First-principles data

In the lab, unstrained AlAs (zincblende, F-43m) shows a smallest direct gap of 3.0 eV. We ran HSE06@PBE on wurtzite AlAs in P6<sub>3</sub>mc (under biaxial strain of +3.6% in the (10-10) plane, other dimensions fixed) and found that its calculated minimum direct band gap is 1.973 eV.

When orthorhombic LiSnNO in Pca2<sub>1</sub> is calculated with HSE06@PBE, the calculated minimum direct band gap is 2.825 eV.

When alpha-B<sub>6</sub>O (ε = -4.5% along [0001], all other strain components zero) is calculated with DFT-r2SCAN, the calculated minimum direct band gap is 2.205 eV.

We ran DFT-PBE on monoclinic Mg<sub>3</sub>Sc<sub>2</sub>N<sub>4</sub> in C2/c and found that its calculated minimum direct band gap is 1.799 eV.

We ran PBE+U on trigonal ScCu<sub>2</sub>GaO<sub>4</sub> in P-3m1 (ε = +1.6% along [0001], all other strain components zero) and found that its calculated minimum direct band gap is 1.865 eV.

When orthorhombic CsLuSn<sub>2</sub>O<sub>6</sub> in Amm2 (under an applied pressure of 1.5 GPa) is calculated with HSE06@PBE, the calculated minimum direct band gap is 3.203 eV.

When orthorhombic Li<sub>2</sub>Sr<sub>2</sub>CTe in Pmn2<sub>1</sub> is calculated with HSE06@PBE, the calculated minimum direct band gap is 1.182 eV.

We ran HSE03 on monoclinic Ge<sub>3</sub>SeTe<sub>2</sub> in C2/m (under an applied pressure of 2 GPa) and found that its calculated minimum direct band gap is 0.299 eV.

We ran GW (G0W0@PBE) on trigonal HfSSe in P3m1 and found that its calculated minimum direct band gap is 2.440 eV.

We ran DFT-PBE on tetragonal InSc<sub>3</sub>N<sub>4</sub> in I4/mmm and found that its calculated minimum direct band gap is 0.683 eV.

We ran PBE+D3(BJ) on trigonal ZrPtS<sub>2</sub>Se<sub>2</sub> in P3m1 and found that its calculated minimum direct band gap is 0.903 eV.

When monoclinic Ta<sub>3</sub>NbN<sub>4</sub>O<sub>4</sub> in Cm (under biaxial strain of -3% in the (100) plane, other dimensions fixed) is calculated with DFT-PBE, the calculated minimum direct band gap is 2.243 eV.

We ran DFT-r2SCAN on rhombohedral Cs<sub>4</sub>TiGeCl<sub>12</sub> in R-3m and found that its calculated minimum direct band gap is 2.575 eV.

In experiments on LaLuO3 (Pnma), the optical gap is 5.6 eV (at an unstated temperature, on a single crystal). We ran DFT-r2SCAN on trigonal LaLuO<sub>3</sub> in P-3m1 and found that its calculated minimum direct band gap is 3.840 eV.

We ran DFT-PBEsol on a freestanding sheet of SnSSe and found that its calculated minimum direct band gap is 1.358 eV.

In experiments on unstrained TiO2 (anatase, I41/amd), the smallest direct gap is 3.98 eV (experiment quoted from earlier work). When TiO2(B) in C2/m (+0.8% biaxial strain in the (001) plane) is calculated with DFT (LDA), the calculated minimum direct band gap is 2.929 eV.